Simulation summary

Calculations on NaHgSe (sodium mercury selenide) (#12) with r2SCAN meta-GGA yield a V/N of 29 Å3/atom.
Calculations on Co2Pt5Ru3Si5 (R3m) with r2SCAN meta-GGA yield a V/N of 15 Å3/atom.
Calculations on SrMn2F6 (P-31m) with PET-OMat-S (machine-learned potential) yield a V/N of 16 Å3/atom.
With r2SCAN meta-GGA, we obtain for Cu₃Ag₂Sn intermetallic (#38) a V/N of 15 Å3/atom.
With r²SCAN+rVV10, we obtain for gamma-GeTe (#62) (pressure: 4 GPa) a V/N of 25 Å3/atom. In the lab, GeTe (Fm-3m) at ambient pressure shows a volume of 27.27 Å³/atom (diffraction).
With DFT-LDA, we obtain for dhcp Al a V/N of 16 Å3/atom. Experimentally, Al (Fm-3m) has a volume of 16.41 Å³/atom (diffraction).
With GFN1-xTB (tight binding), we obtain for B₅AlP₅As (#156) a V/N of 14 Å3/atom.
Calculations on BaBi2O6 (P-31m) (at 7.5 GPa) with DFT (PBEsol) yield a V/N of 16 Å3/atom.
Calculations on Pd3Al (Pm-3m) with BEEF-vdW yield a V/N of 15 Å3/atom.
With PET-OMat-S (machine-learned potential), we obtain for Mn₃Al₅ intermetallic (#65) a V/N of 14 Å3/atom.
Calculations on Mn₃N (manganese nitride) (#182) (-1.6% (101̄0) biaxial strain) with r2SCAN meta-GGA yield a V/N of 11 Å3/atom.
With DFT (PBEsol), we obtain for ordered Hf₀.₂₅Zr₀.₂₅Ti₀.₅NiSi (#8) (+2.4% strain applied along the [100] axis) a V/N of 14 Å3/atom.
With B1WC, we obtain for CdZn₂Se₃ (cadmium zinc selenide) (#156) a V/N of 24 Å3/atom.
Calculations on Ta₂Nb₂C₅ (tantalum niobium carbide) (#8) (+2.4% (001) biaxial strain) with PET-OMat-S (machine-learned potential) yield a V/N of 13 Å3/atom.
Calculations on CGa₄Cl₆O (#160) (pressure: 1 GPa) with rVV10 yield a V/N of 24 Å3/atom.
With DFT (PBEsol), we obtain for Al₄V₃C₆ (aluminum vanadium carbide) (#166) a V/N of 10 Å3/atom.